Task: estimate the rSCAN result for a sheet of MoTe2.
Answer: density of states N(E) averaged over approximately E_F ± 0.2 eV 0.198 states/eV per atom

Q: What does HSE03 give for 15R-silicon carbide (No. 160)?
A: The calculated E_g (direct) is 4.064 eV.
In the lab, SiC (cubic, F-43m) shows a smallest direct gap of 6.0 eV (300 K).

Task: estimate the GGA-PBE result for MgZnO2 (No. 156) (+1.6% uniaxial strain along [0001], other dimensions held).
Answer: lowest zone-centre optic mode frequency (negative when imaginary) 127.9 cm^-1 and average electronic part of the relative permittivity 3.788

Q: What does GGA-PBEsol give for MgPbO3 (R-3) (at 5 GPa)?
A: The calculated band-gap energy is 1.16 eV.

Q: What does MACE-MPA-0 (machine-learned potential) give for MgMnTe2 (No. 8)?
A: The Debye temperature derived from elastic moduli is 176.6 K.

Q: What does PET-OMat-S (machine-learned potential) give for scandium oxyfluoride (No. 166)?
A: The lowest zone-centre optic mode frequency (negative when imaginary) is 174.3 cm^-1.

Q: What does r²SCAN+D3(BJ) give for selenium diiodide (No. 136)?
A: The V/N is 42.0 Å³ per atom.

Task: estimate the GFN1-xTB (tight binding) result for gallium nitride (No. 166).
Answer: energy relative to zinc blende 95.91 meV atom⁻¹

Q: What does GGA-PBE give for ScGaAl2N4 (No. 6) (+1.6% biaxial strain in the (001) plane)?
A: The V/N is 12.1 Å³ per atom.

Q: What does PET-OMat-S (machine-learned potential) give for Zr3N2 (No. 160)?
A: The lowest zone-centre optic mode frequency (negative when imaginary) is 96.10 cm^-1.

Q: What does SevenNet-0 (machine-learned potential) give for CoAl (Pm-3m) (on the lattice of RuAl)?
A: The polycrystalline longitudinal elastic wave velocity v_l is 4.671 km/s, the S-wave velocity of the polycrystalline material is 2.580 km/s and the Debye temperature derived from elastic moduli is 358.6 K.
When unstrained CoAl (Pm-3m) is measured, the Debye temperature is 630 K (calorimetric, adiabatic low-temperature calorimetry).

Task: estimate the PBE+D3(BJ) result for 1T-hafnium diselenide (No. 164).
Answer: V/N 24.2 Å³ per atom